PBE gives NbZr2O6 (space group P-3m1) (-1% biaxial strain in the (11-20) plane) an atomic volume of 10.8 Å^3/atom.

r2SCAN predicts that CO3Rb2 (space group P6_3/mcm, hexagonal) has an atomic volume of 17.2 Å^3/atom. Experiment gives CO3Rb2 (P21/c) a volume of 17.98 Å³/atom (diffraction).

LDA predicts that rock salt LaTe has an atomic volume of 32.3 Å^3/atom. In experiments on it, the volume is 32.91 Å³/atom (diffraction).

Tersoff (force field) predicts that Ge3Si5 (space group P-43m, cubic) (-3% biaxial strain in the (110) plane) has an atomic volume of 20.1 Å^3/atom.

LDA gives Cd3HgTe4 (space group P-43m) an atomic volume of 33.2 Å^3/atom.

PBE+D3(BJ) predicts that Cu2GaInO4 (space group P-3m1, trigonal) has an atomic volume of 12.7 Å^3/atom.

PBE predicts that CoNi2RuSi8 (space group R-3m, rhombohedral) (+3.6% biaxial strain in the (11-20) plane) has an atomic volume of 14.1 Å^3/atom.

PET-MAD-S 1.6+D3(BJ) (machine-learned potential) gives rock salt BaSe (space group Fm-3m, cubic) an atomic volume of 36.0 Å^3/atom. Experimentally, it has a volume of 35.94 Å³/atom (diffraction).

PBEsol gives Ag2Al5Ni (space group Pmm2, orthorhombic) (-2.4% biaxial strain in the (001) plane) an atomic volume of 15.1 Å^3/atom.

MACE-MPA-0+D3(BJ) (machine-learned potential) gives MoSSe (space group P-6m2, hexagonal) (-0.5% uniaxial strain along [11-20]) an atomic volume of 18.9 Å^3/atom.

RPBE gives Mg2Cd2Zn3O7 (space group R3m) an atomic volume of 14.0 Å^3/atom.

MACE-MPA-0 (machine-learned potential) predicts that LuO7ScSi2 (space group C2, monoclinic) (+2.4% biaxial strain in the (100) plane) has an atomic volume of 12.6 Å^3/atom.

PBE gives ψ-Au3In2 (+2% biaxial strain in the (0001) plane) an atomic volume of 22.6 Å^3/atom.

r2SCAN predicts that CdSe (space group P3_221, trigonal) has an atomic volume of 25.2 Å^3/atom. Experimentally, CdSe (P63mc) has a volume of 28.05 Å³/atom (diffraction).

PET-OMat-S (machine-learned potential) gives Al2LaLuO6 (space group I-42m, tetragonal) an atomic volume of 10.6 Å^3/atom.

PET-MAD-S 1.6 (machine-learned potential) gives BeMg2Te6Zn3 (space group P3m1, trigonal) an atomic volume of 29.2 Å^3/atom.

PET-MAD-S 1.6 (machine-learned potential) gives Ge7Si2Sn (space group R3m, rhombohedral) an atomic volume of 23.5 Å^3/atom.

PBE gives GeN4Si2 (space group P2_1/m, monoclinic) (+0.5% biaxial strain in the (100) plane) an atomic volume of 11.3 Å^3/atom.

MACE-MPA-0 (machine-learned potential) gives AlGa5N6 (space group P3m1, trigonal) (+1% uniaxial strain along [11-20]) an atomic volume of 11.6 Å^3/atom.

PET-MAD-S 1.6 (machine-learned potential) gives HfN3VZr (space group P-3m1, trigonal) (P-3m1 order with 0% unlike pairs) an atomic volume of 10.8 Å^3/atom.

MACE-MPA-0+D3(BJ) (machine-learned potential) gives Ba2O6TiZr (space group Pmm2, orthorhombic) an atomic volume of 14.2 Å^3/atom.

vdW-DF-C09 gives MoS3TeW (space group P2_1/m, monoclinic) an atomic volume of 19.5 Å^3/atom.

PET-OMat-S (machine-learned potential) predicts that half-Heusler ScPtSb (space group F-43m) has an atomic volume of 21.7 Å^3/atom.

PBE+U gives CoCsF5Na2 (space group P4/mbm, tetragonal) an atomic volume of 16.5 Å^3/atom.

SevenNet-0 (machine-learned potential) predicts that dhcp Al has an atomic volume of 16.5 Å^3/atom. In experiments on Al (Fm-3m), the volume is 16.41 Å³/atom (diffraction).

rigid-ion Morse (force field) predicts that Ba3O9SnZr2 (space group Cmmm, orthorhombic) (at 10 GPa) has an atomic volume of 13.8 Å^3/atom.

PBEsol gives BaCuO4Zr (space group I4mm, tetragonal) (at 4 GPa) an atomic volume of 13.0 Å^3/atom.

r2SCAN predicts that Si2GeO6 (space group C222) (+1% biaxial strain in the (001) plane) has an atomic volume of 14.6 Å^3/atom.

r2SCAN predicts that Al4AsIn4P4Sb3 (space group R3m, rhombohedral) (-0.5% biaxial strain in the (0001) plane) has an atomic volume of 26.4 Å^3/atom.

PBE+D3(BJ) gives AsIn5PSb3 (space group R3m, rhombohedral) an atomic volume of 32.0 Å^3/atom.

r2SCAN gives Hg2Sr (space group P6/mmm, hexagonal) an atomic volume of 28.9 Å^3/atom. In experiments on Hg2Sr (P6/mmm), the volume is 27.13 Å³/atom (diffraction).

SevenNet-l3i5 (machine-learned potential) predicts that CdF3GeH3 (space group Pmmm, orthorhombic) has an atomic volume of 16.1 Å^3/atom.